Pt5FeZn4 (P4/mmm)
functional: r²SCAN
theoretical density: 15.15 g/cm3
average nearest-neighbor distance: 2.666 angstrom
lattice parameter along the a axis: 2.834 angstrom
c-axis lattice parameter: 17.64 angstrom
mean bond length between the Fe site and its 12 nearest neighbours: 2.723 angstrom

Cu4Ag2PdIn3Sn2 (Pm)
functional: HSE12s
density of states within about 0.4 eV of the Fermi energy: 0.294 states/eV per atom

ScCl3 (Pmmn)
functional: HSE06+D3
theoretical density: 2.322 g/cm3
average nearest-neighbor distance: 2.503 angstrom
lattice parameter along the a axis: 3.335 angstrom
length of lattice vector b: 7.000 angstrom
c-axis lattice parameter: 9.271 angstrom
mean bond length between the Sc site and its 6 nearest neighbours: 2.505 angstrom
measured: ScCl3 (rhombohedral, R-3): density 2.39 g/cm³ (298 K, X-ray density)

MoPt3Se5Te3 (P3m1)
functional: HSEsol
calculated E_g: 0.00 eV

Ru5Mo3 (P4/mmm)
functional: HSE06
remark: doubtful
density of states within about 0.2 eV of the Fermi energy: 0.446 states/eV per atom

Pb2ZnSnS4 (R-3m), on the lattice of Pb2CdSnS4
functional: r²SCAN
calculated E_g: 0.44 eV

SrRuCoO6 (P-31m)
functional: LDA
density of states within about 0.4 eV of the Fermi energy: 0.614 states/eV per atom
spin polarization ratio near the Fermi energy: -16.80 %
highest spin moment of any atom: 1.075 Bohr magnetons

C7H8Cl2O4 (C2), at 8 GPa
functional: r2SCAN0
calculated E_g: 6.15 eV

Cs2UO4 (Cmmm), +3% uniaxial strain along [100]
functional: PBEsol+U
energy relative to the unstrained structure: 1.324 meV per atom
σ (uniaxial, tension positive): 0.545 GPa

GaGeBi2 (Fm-3m)
functional: AM05
formation energy from the elements: 0.16 eV atom⁻¹

BaHfSb2O8 (C2/m), +1.5% biaxial strain in the (001) plane
functional: PBEsol
energy relative to the unstrained structure: 1.835 meV per atom
average of the two in-plane principal stresses (tension taken as positive): 1.391 GPa

NbTe (P63/mmc), +2% biaxial strain in the (11-20) plane
functional: PBEsol
density of states within about 0.2 eV of the Fermi energy: 0.578 states/eV per atom
Fermi velocity averaged over the Fermi surface: 3.435 10⁵ m/s
energy relative to the unstrained structure: 9.375 meV per atom
average of the two in-plane principal stresses (tension taken as positive): 2.971 GPa

Pb4HgSeTe4 (I4/mmm)
functional: PBEsol
formation energy from the elements: -0.29 eV atom⁻¹

Al2TeS (P4/mmm)
functional: r²SCAN
formation energy from the elements: -0.27 eV atom⁻¹

Pt (Fm-3m), -2.4% uniaxial strain along [001]
functional: EAM (force field)
volume per atom: 15.0 Å^3/atom
measured: unstrained Pt (Fm-3m): volume 15.09 Å³/atom (diffraction)

Sn4GeSi3 (P3m1), at 2 GPa
functional: HSE06
density of states within about 0.2 eV of the Fermi energy: 0.158 states/eV per atom

Rh3Mg2In (P4/mmm), on the lattice of Rh3Zn2In
functional: r²SCAN
C33: 293.1 GPa
C44: 104.7 GPa
ν_VRH: 0.295
longitudinal sound velocity v_l (polycrystalline): 5.856 km/s
shear sound speed (polycrystalline): 3.158 km/s
θ_D from elastic constants: 432.1 K

Nb2TaIrO8 (Imm2)
functional: HSE06
remark: doubtful: it includes the strain energy of another functional's geometry
formation energy from the elements: -2.30 eV atom⁻¹

CsNa2Bi (Fm-3m)
functional: PBEsol+D3
formation energy from the elements: -0.39 eV atom⁻¹

Hf5Te4 (I4/m), -0.5% biaxial strain in the (001) plane
functional: PET-MAD-S 1.6 (machine-learned potential)
volume per atom: 24.0 Å^3/atom

AgGaTe2 (I-42d), +0.5% uniaxial strain along [110]
functional: HSE06
m_e*: 0.10 m_0

RbBrCl2 (R-3m), -2% biaxial strain in the (0001) plane
functional: HSE06
calculated E_g (direct): 4.073 eV
hole effective mass (harmonic mean over directions): 2.195 m_0
energy relative to the unstrained structure: 2.343 meV per atom
average of the two in-plane principal stresses (tension taken as positive): -0.528 GPa

FeSnNi6 (P4/mmm)
functional: r²SCAN
density of states within about 0.4 eV of the Fermi energy: 0.602 states/eV per atom
spin polarization ratio near the Fermi energy: -37.17 %
highest spin moment of any atom: 3.211 Bohr magnetons

La2Mn2O5 (Pbam)
functional: HSE06
calculated E_g: 0.00 eV

ScAgSe2 (P3m1), on the lattice of ScAgS2
functional: DD-RSH-CAM+SOC
calculated E_g (direct): 2.412 eV

RbY2TlSe4 (P-6m2)
functional: r²SCAN
formation energy from the elements: -1.83 eV atom⁻¹

CsBe4As3 (P4/mmm)
functional: QSGW
calculated E_g (direct): 1.601 eV

Te2PtS6 (C2/m), +1.5% uniaxial strain along [010]
functional: r2SCAN+D3(BJ)
energy relative to the unstrained structure: 1.752 meV per atom
σ (uniaxial, tension positive): 1.586 GPa

NaNbTe2 (P-6m2)
functional: PBEsol
remark: without LO-TO splitting
highest optical phonon frequency at Γ: 267 cm⁻¹

YZnPTe (R-3m)
functional: LDA
density of states within about 0.2 eV of the Fermi energy: 0.061 states/eV per atom

YHgSTe (R-3m)
functional: r²SCAN
density of states within about 0.2 eV of the Fermi energy: 0.634 states/eV per atom

USn (R-3m), +2.4% uniaxial strain along [0001]
functional: SOGGA
net magnetization: 0.98 Bohr magnetons per atom